First-principles data

Q: What does PBEsol give for ZrSiO4 [I41/amd]?
A: The bulk modulus is 220 GPa.
In the lab, it shows a bulk modulus of 224.9 GPa (zircon, single crystal, 300 K, single-crystal X-ray diffraction in diamond-anvil cell).

Q: What does LDA, Reuss's bound, as under hydrostatic pressure give for rhombohedral Sb [R3̄m]?
A: The bulk modulus is 46 GPa.
When it is measured, the bulk modulus is 36.9 GPa (piston displacement).

Q: What does HSE06 give for epsilon-CoSi?
A: The bulk modulus is 208 GPa.
Experimentally, CoSi (P213) has a bulk modulus of 207 GPa.

Task: estimate the vdW-DF2 result for K₂Mg(CO₃)₂ [R3̄m].
Answer: bulk modulus 61 GPa
In the lab, it shows a bulk modulus of 57 GPa (single crystal, synchrotron single-crystal XRD in a diamond-anvil cell).

Q: What does PBEsol give for FeAl2O4 [Fd-3m]?
A: The bulk modulus is 198 GPa.
Experiment gives it a bulk modulus of 193.9 GPa (normal spinel, literature compression study).

Q: What does vdW-DF2 give for Ti₂AlC MAX phase [P6₃/mmc]?
A: The bulk modulus is 123 GPa.
When it is measured, the bulk modulus is 144 GPa (MAX phase).

Task: estimate the LDA result for fcc Au.
Answer: bulk modulus 195 GPa
When it is measured, the bulk modulus is 166 GPa (298 K).

Task: estimate the PBE0, Reuss's bound, as under hydrostatic pressure result for rhombohedral Bi [R-3m].
Answer: bulk modulus 27 GPa
Experimentally, it has a bulk modulus of 30.8 GPa (295 K, measured on polycrystal).

Task: estimate the optB86b-vdW result for hexagonal close-packed Zn.
Answer: bulk modulus 71 GPa
Measurements on it find a bulk modulus of 72 GPa (293 K).

Q: What does HSE06+D3, Reuss's bound, as under hydrostatic pressure give for Li2B4O7 [I41cd]?
A: The bulk modulus is 40 GPa.

Task: estimate the HSE06+D3 result for Zr2SnC MAX phase [P63/mmc].
Answer: bulk modulus 155 GPa

Q: What does revPBE+D3 give for L12-ordered CoPt₃?
A: The bulk modulus is 266 GPa.